DFT results

Zn2Al2O5 (space group P63/mmc) was studied in DFT-PBEsol, where its ΔHf equals -2.29 eV atom⁻¹.
Within DFT-r2SCAN, Ba₂ZrSnO₆ (space group P4/mmm) is found to have a me* of 0.32 m0.
Experimentally, LuH2 (Fm-3m) has a volume of 10.62 Å³/atom (diffraction). fluorite-type LuH2 (space group Fm-3m) was studied in PET-OMat-S (machine-learned potential), where its volume per atom equals 10.5 Å³/atom.
Within DFT-PBEsol, ZrSi₂O₆ (space group C222) (ε_biax = -1.2% in the (001) plane) is found to have an E_strained − E_unstrained of 1.541 meV/atom and an average of the two in-plane principal stresses (tension taken as positive) of -1.152 GPa.
Within DFT-PBEsol, MnFeNi (space group Imm2) (remark: doubtful) is found to have a volume per atom of 10.1 Å³/atom.
Within optB86b-vdW, PdNiZn₂ (space group Pmmm) is found to have a density of states N(E) averaged over approximately EF ± 0.2 eV of 0.275 states/eV per atom and a ⟨vF⟩ of 8.084 10⁵ m/s.
Within PBE+D3(BJ), Na₂MgF₄ (space group I4/mmm) is found to have an elastic constant C13 of 32.37 GPa, an elastic constant C33 of 111.6 GPa, an elastic constant C44 of 27.53 GPa, a Poisson's ratio νH in the Hill approximation of 0.262, a speed of sound (longitudinal, polycrystalline) of 6.112 km s⁻¹ and an aggregate shear-wave velocity VS of 3.473 km s⁻¹.
YScInN₃ (space group P3m1) was studied in MACE-MPA-0 (machine-learned potential) (remark: without LO-TO splitting), where its maximum zone-center phonon frequency (no LO-TO splitting) equals 545 cm-1.
PbZnTe2 (space group I4/mcm) was studied in SevenNet-0 (machine-learned potential), where its volume per atom equals 29.7 Å³/atom.
Li₃La (space group Fm3̄m) was studied in vdW-DF-cx, where its density of states N(E) averaged over approximately EF ± 0.2 eV equals 1.188 states/eV per atom and its ⟨vF⟩ equals 2.091 10⁵ m/s.
Within mBJ, Na₃SbSeS₃ (space group R3m) (ε_biax = -2.25% in the (0001) plane) is found to have a me* of 1.24 m0.
NbVO₄ (space group Pmn2₁) (uniaxial [010] strain of +2.25%, laterally clamped) was studied in DFT-PBE, where its total magnetic moment per atom equals 0.33 μ_B/atom.
Within PET-OMat-S (machine-learned potential), NiAs-type platinum monobismuthide is found to have a ΔHf of -0.26 eV atom⁻¹.
Within PBE+D3(BJ), Mo2SeTe3 (space group P3m1) is found to have a volume per atom of 23.0 Å³/atom.
Zr2Ni2In (space group P4/mbm) was studied in BLYP, where its volume per atom equals 17.9 Å³/atom.
TiGe (space group F4̄3m) (keeping the SnGe lattice) was studied in DFT-PBEsol, where its calculated bandgap equals 0.35 eV.
A 2D sheet of Mo₂SeS₃ (uniaxial strain of +1.6% parallel to the shortest primitive vector, no Poisson relaxation) was studied in GFN1-xTB (tight binding), where its me* equals 0.54 m0.
In2AlSb3 (space group I-4m2) was studied in DFT (LDA), where its elastic constant C33 equals 71.43 GPa, its elastic constant C44 equals 32.13 GPa, its Poisson's ratio νH in the Hill approximation equals 0.286, its Vickers hardness predicted by an empirical model equals 3.770 GPa, its speed of sound (longitudinal, polycrystalline) equals 3.942 km s⁻¹ and its aggregate shear-wave velocity VS equals 2.159 km s⁻¹.
BaTaInSi₂ (space group Cmmm) (keeping the BaHfInSi₂ lattice) was studied in DFT-PBE, where its density of states N(E) averaged over approximately EF ± 0.2 eV equals 0.721 states/eV per atom.
Within r2SCAN+D3(BJ)-ATM, Tl₂Ga₂SSe₃ (space group P3m1) is found to have a me* of 0.09 m0.
Within PET-MAD-S 1.6+D3(BJ) (machine-learned potential), InGa₂Al₂N₅ (space group Cm) is found to have a lowest optical phonon frequency at Γ (imaginary shown as negative) of 118.5 cm-1.
Experimentally, Ni3B (Pnma) has a = 5.227, b = 6.613, c = 4.39 Å (powder XRD, on the paper's own axes). Experimentally, Ni3B (Pnma) at ambient pressure has a density of 8.17 g/cm³ (298 K). Within DFT-r2SCAN, trinickel boride (space group Pnma) (under an applied pressure of 12 GPa) is found to have a lattice parameter along the a axis of 5.081 Å, a b-axis length of 6.460 Å, a c-axis length of 4.275 Å, a crystallographic density Dx of 8.846 g/cm3, a nearest-neighbor distance averaged over all atoms of 1.986 Å and a shortest Ni–neighbor distance in the first coordination shell of 1.985 Å.
Ga2SiTe (space group P3m1) (+1% biaxial strain in the (0001) plane) was studied in DFT (LDA), where its calculated bandgap equals 0.00 eV.
Measurements on BaFBr (P4/nmm) find a volume of 25.20 Å³/atom (diffraction). matlockite-type BaFBr was studied in PET-MAD-S 1.6 (machine-learned potential), where its volume per atom equals 25.5 Å³/atom.
Within DFT-r2SCAN, Na₃LiNb₄O₁₂ (space group C2) is found to have a shortest O–neighbor distance in the first coordination shell of 1.873 Å and a maximum first-shell bond length around oxygen of 2.285 Å.
Mg₆CdZnO₈ (space group P4/mmm) (+1.5% biaxial (001) strain at constant perpendicular cell length) was studied in PET-MAD-S 1.6 (machine-learned potential), where its E_strained − E_unstrained equals 4.944 meV/atom and its average of the two in-plane principal stresses (tension taken as positive) equals 5.073 GPa.
Within PBE+D3(BJ), α-tin(II) oxide (ε_biax = +3% in the (001) plane) is found to have an E_strained − E_unstrained of 14.64 meV/atom and an average of the two in-plane principal stresses (tension taken as positive) of 4.455 GPa.
Within MS2, ZrMo₂SnS₈ (space group P2) (remark: doubtful: it includes the strain energy of another functional's geometry) is found to have a ΔHf of -0.74 eV atom⁻¹.
Within DFT-PBEsol, CoNi2Si (space group Fm-3m) (remark: doubtful: the cell is unstable against strain in DFT) is found to have an elastic constant C11 of 183.2 GPa, an elastic constant C12 of 249.8 GPa and an elastic constant C44 of 125.1 GPa.
Within MACE-MPA-0 (machine-learned potential), Li₂Ni₃SbO₈ (space group R3̄m) (ε_biax = +1.5% in the (0001) plane) is found to have an E_strained − E_unstrained of 3.145 meV/atom and an average of the two in-plane principal stresses (tension taken as positive) of 3.146 GPa.
Experimentally, MnS2 (pyrite, Pa-3) has an ordered moment of 5 μB (for Mn). Within DFT-PBE, manganese disulphide (space group Fd3̄m) is found to have an elastic constant C44 of 25.20 GPa and a largest on-site spin moment of 2.756 Bohr magnetons.
PtPdNi2Ge4 (space group Pm) (+2% biaxial strain in the (001) plane) was studied in DFT-r2SCAN, where its maximum first-shell bond length around platinum equals 2.954 Å and its lattice strain Δd/d0 of the (001) planes equals -2.128 %.